Lu4PtCd (F-43m): theory against experiment

Lattice constant a
- calculated, PBEsol: 13.17 Å
- calculated, r2SCAN: 13.34 Å
- expt.: 13.34 Å (Guinier powder X-ray diffraction)